Computed values

PBEsol predicts that a neutral S monovacancy (V_S) (site 4 of 5) in monoclinic Zn5CdS5Se [Cm, No. 8] (supercell of 36 atoms) (remark: doubtful: it relaxed to a cell whose proportions differ from the given one's by over 8%) has a calculated widest band gap in the vicinity of the Fermi level of 1.259 eV and a calculated occupied-unoccupied gap of 1.259 eV.
optB88-vdW gives the orthorhombic SrBaGe3 (001) surface [Cmcm, No. 63] (10.5-Å-thick slab) (remark: doubtful: it includes the strain energy of another functional's geometry) a surface energy per unit area of 0.65 J m⁻².
MACE-MPA-0 (machine-learned potential) gives the orthorhombic AlSiP3 (100) surface [Pnma, No. 62] (8.8-Å-thick slab) (remark: doubtful: the cells may differ in a second way, such as a distortion that only some of them made, so their differences needn't come from the stated change) a surface energy per unit area of 0.51 J m⁻².
r²SCAN predicts that the (11-20) surface of BaIrGeO6 [P312] (7.7 Å film) (remark: not the ground state; doubtful) has a surface energy per unit area of 0.74 J m⁻².
GFN1-xTB (tight binding) predicts that Ge on the Se site (Ge_Se) in 2H-niobium(IV) selenide (substitution level 1/16) (remark: doubtful: the cells may differ in a second way, such as a distortion that only some of them made, so their differences needn't come from the stated change) has a near-Fermi-level density of states (DOS, window half-width ≈ 0.4 eV) of 0.948 states/eV per atom.
vdW-DF2 gives neutral antisite Pt on the Pd sublattice (Pt_Pd) in trigonal Sn3Pd2PtY3 [P31m, No. 157] (pure-element reservoirs, 27-atom supercell) (remark: doubtful: it includes the strain energy of another functional's geometry) a defect formation enthalpy ΔH_f of -0.64 eV.
HSE12 predicts that the (001) surface of LuSn2 [Cmcm] (8.5 Å film) has a work function of 4.01 eV.
r²SCAN predicts that Mg on the Au site (Mg_Au) in orthorhombic sodium aurate [Cmcm, No. 63] (substitution level 1/8) has a unit-cell parameter a of 3.494 angstrom, a lattice constant b of 11.30 angstrom, a unit-cell parameter c of 5.853 angstrom, a mean distance between the dopant and its 4 nearest neighbours of 1.991 angstrom and a relative change in volume per atom of -1.535 %.
HSE06 predicts that neutral antisite Bi on the In sublattice (Bi_In) (site 2 of 2) in tetragonal BiIn3Te4 [I4/mmm, No. 139] (pure-element reservoirs, 32-atom supercell) (remark: doubtful: it includes the strain energy of another functional's geometry) has a defect formation enthalpy ΔH_f of 0.35 eV.
HSE06 predicts that the cubic RhNaK2F6 (110) surface [Fm-3m, No. 225] (5.9-Å-thick slab) has a CBM depth below vacuum of 2.12 eV.
HSE06 gives N substituting for O (site 1 of 3) in CaSeO4 [Cmce] (1 in 16) a substitution energy of 4.84 eV.
HSE06 gives Fe3Co3Ga2 [Pmmm] a near-Fermi-level density of states (DOS, window half-width ≈ 0.4 eV) of 0.263 states/eV per atom, a spin polarization near E_F of -5.36 % and a maximum atom-resolved spin moment of 3.235 μB.
LDA predicts that F on the S site (F_S) in 1T-vanadium(IV) sulfide (12.5% F doping) has a near-Fermi-level density of states (DOS, window half-width ≈ 0.4 eV) of 0.598 states/eV per atom, a spin polarization near E_F of -1.45 %, a total spin moment per cell of 3.063 μB and a maximum atom-resolved spin moment of 1.139 μB.
r²SCAN gives Cd substituting for Ga in Sc5Ru4Ga [P4/mmm] (1 in 4) (remark: doubtful) a substitution energy of 0.69 eV.
vdW-DF2 predicts that tetragonal dipalladium silicide [P4/nmm, No. 129] has a near-Fermi-level density of states (DOS, window half-width ≈ 0.4 eV) of 0.187 states/eV per atom.
TPSSh predicts that alpha-PbO2-type GeO2 [Pbcn] has a calculated widest band gap in the vicinity of the Fermi level of 3.399 eV and a calculated occupied-unoccupied gap of 3.399 eV. Experimentally, GeO2 (rutile, P42/mnm) has a band gap of 4.68 eV (10 K, optical absorption).